## Mn3Sn (P63/mmc)
PBE results
largest spin moment on one atom: 1.690 μB
experiment: ordered moment 3 μB (hexagonal, AB-stacked breathing kagome, for Mn, neutron diffraction)

## orthorhombic PtSi(001) (Pnma), 9.0 Å thick film
PBEsol results
density of states within about 0.2 eV of the Fermi level: 0.404 states/eV per atom

## TiTaO4(010) (Cmmm), 13.6 Å thick film
LDA results
remark: doubtful: it includes the strain energy of another functional's geometry
surface energy: 0.9 J/m²

## HfO2, (100) thin film, ~10 Å thick
HSE06@PBE results
electron affinity: 2.4 eV

## GaInZnTe4 (I-4)
r2SCAN results
density: 5.567 g/cm³
mean distance to the nearest neighbour: 2.675 Å
lattice constant a: 6.060 Å
lattice constant c: 12.35 Å
mean distance from In to its 4 nearest neighbours: 2.812 Å
mean distance from Ga to its 4 nearest neighbours: 2.647 Å

## Pb3Sn9O16 (C222)
MACE-MPA-0 (machine-learned potential) results
energy of formation: -1.4 eV per atom

## TaSbO5 (Cc)
MACE-MPA-0 (machine-learned potential) results
volume: 12 Å³ per atom

## W2VSi6(001) (Fmmm), 20.4 Å thick film
RPBE results
density of states within about 0.2 eV of the Fermi level: 0.462 states/eV per atom

## MoVGe4 (P2_1/m)
PW91 results
density of states within about 0.4 eV of the Fermi level: 0.459 states/eV per atom

## Ni2Co2As3P (Pmm2)
LDA results
remark: doubtful: the cell and its end members may not have kept one structure
energy of mixing from CoNiAs2 and CoNiP2 in the Pmma structure: 10.94 meV/atom

## Ga3In2P2Sb3 (Imm2)
r2SCAN results
calculated band gap: 0.6 eV

## NbAlSrBaO6 (I4/mmm)
PBEsol results
remark: doubtful
hole mass (harmonic mean over directions): 1.407 m_e

## PbB2SnO6 (R-3), neutral vacant boron site, 40-atom cell, chemical potentials of the pure elements
PBE results
remark: doubtful: it includes the strain energy of another functional's geometry
defect formation energy: 9.7 eV

## ZrLaBr2 (R3m), freestanding sheet, 2L
PBE+D3(BJ) results
remark: doubtful
work function: 4.2 eV

## ZrSi5C6 (R3), neutral antisite silicon on the carbon sublattice (site 2 of 4), 24 atoms/cell
HSE06@PBE results
calculated widest gap near the Fermi level: 1.733 eV
calculated gap between filled and empty levels: 1.733 eV

## PbZn (P4/mmm)
r2SCAN results
remark: doubtful: the k-mesh, or the interpolation on it, may be too coarse
density of states within about 0.4 eV of the Fermi level: 0.416 states/eV per atom

## GaN, freestanding sheet
PBE results
highest zone-centre vibration of the computed cell: 799.7 cm⁻¹

## PdTe2 (Pa-3)
r2SCAN results
volume: 25 Å³ per atom
experiment: PdTe2 (P-3m1): volume 23.90 Å³/atom (113 K, diffraction)

## In2CdSe4(101) (I-42m), 5.2 Å thick film
MACE-MPA-0 (machine-learned potential) results
surface energy: 0.3 J/m²

## 1T-TaSe2
rev-vdW-DF2 results
density of states within about 0.2 eV of the Fermi level: 0.487 states/eV per atom
mean Fermi velocity: 5.698 10⁵ m/s

## Al2Ga2AsPSb2 (Pm), neutral Al-on-Sb antisite (site 2 of 2), 32-atom cell
rSCAN results
remark: doubtful: the moment doesn't fit the electron count, so bands are partly filled on this k-mesh
net spin moment of the cell: 0.707 μB
largest spin moment on one atom: 0.053 μB

## AlScN2 (C2/m)
r2SCAN results
remark: doubtful: it includes the strain energy of another functional's geometry
energy of formation: -1.7 eV per atom

## CrMoC2 (P6_3/mmc), neutral vacant chromium site, 32 atoms/cell
r2SCAN+rVV10 results
density of states within about 0.4 eV of the Fermi level: 0.443 states/eV per atom

## Al6Co5Ru (P4/mmm), neutral oxygen interstitial, 24-atom cell, chemical potentials of the pure elements
PBEsol results
remark: doubtful: it includes the strain energy of another functional's geometry
defect formation energy: -0.7 eV

## WTiO5 (Pmn2_1)
PBEsol results
bulk modulus: 152 GPa

## GaSc3O6 (R3)
PBEsol results
energy of formation: -3.1 eV per atom

## B3 BeTe(110), 7.9 Å thick film
HSE06 results
ionization potential: 5.8 eV

## rock-salt CsCl(001), 14.2 Å thick film
PBE results
ionization potential: 5.8 eV
experiment: CsCl (Pm-3m): ionisation energy 7.71 eV (photoelectric threshold)

## SnCuO2 (P4mm), freestanding sheet, 3L
PBE+D3(BJ) results
remark: doubtful
density of states within about 0.2 eV of the Fermi level: 0.301 states/eV per atom

## ε-Fe3N, neutral vacant iron site, in the iron-rich limit, using a cell of 24 atoms
MACE-MPA-0 (machine-learned potential) results
defect formation energy: 1.1 eV

## Ga2Zn3O6 (R3m), nitrogen substituting for oxygen (site 5 of 6), 5.56% N doping
PBE+D3 results
net spin moment of the cell: 1 μB
largest spin moment on one atom: 0.516 μB

## AlGa2P2As (Imm2), neutral antisite arsenic on the gallium sublattice (next to 4 P), 30 atoms/cell
PBEsol results
calculated widest gap near the Fermi level: 0.546 eV
calculated gap between filled and empty levels: 0.445 eV